formula & symmetry & case & functional & remark & result & observed \\
\hline
tetragonal FePt3Ni12 & P4/mmm, no. 123 & - & EV93 & - & net spin moment 0.76 μ_B/atom & - \\
KTcBr6 & R-3 & - & PBEsol & doubtful: a missing or small moment may come from starting with too little spin, or none & N(E) within ~0.2 eV of E_F 1.219 states/eV per atom & - \\
monoclinic NbTiW4CN5 & Pm, no. 6 & - & MACE-MPA-0 (machine-learned potential) & - & ΔH_f -0.54 eV atom⁻¹ & - \\
monoclinic Al3S4 & C2/m, no. 12 & - & PBEsol & - & mean atomic volume 17.3 Å³/atom & - \\
ZnO & F-43m & - & rigid-ion Morse (force field) & - & mean atomic volume 11.7 Å³/atom & ZnO (P63mc): volume 11.80 Å³/atom (diffraction) \\
monoclinic Cu2HgSiSSe3 & Cm, no. 8 & - & PBEsol & - & incompressibility 72 GPa & - \\
tetragonal Sr2CoO3Cl & P4/nmm, no. 129 & spins alternating (100) planes & r²SCAN & doubtful: the run may have ended in a false, metastable or unconverged electronic or spin state & N(E) within ~0.4 eV of E_F 0.445 states/eV per atom; largest on-site spin moment 2.516 μ_B & Sr2CoO3Cl (P4/nmm): ordered moment 2.82 μB (for Co, at 3 K, by neutron diffraction, on a powder) \\
monoclinic CuAlSSe & Cc, no. 9 & P1 order with 67% unlike pairs & HSE06 & - & computed bandgap energy 2.71 eV & - \\
rhombohedral In2CO & R-3m, no. 166 & - & r²SCAN & - & lattice parameter along the a axis 3.477 Å; c lattice constant 34.01 Å; ρ 7.210 g/cm³; mean nearest-neighbor separation 2.241 Å; distance from indium to the closest atom in its first coordination shell 2.176 Å; maximum distance from In to its first-shell neighbors 2.493 Å & - \\
orthorhombic La2AlSi & Amm2, no. 38 & -3% biaxial strain in the (010) plane & r²SCAN & - & computed bandgap energy 0.00 eV & - \\
rhombohedral Ca3In4O9 & R32, no. 155 & - & r²SCAN & - & m_e* 0.33 m₀ & - \\
orthorhombic LaCoRhPt3 & Imma, no. 74 & - & HSE06 & not the ground state & N(E) within ~0.4 eV of E_F 0.407 states/eV per atom; spin polarisation of the electronic states near the Fermi level -3.47 %; largest on-site spin moment 2.504 μ_B & - \\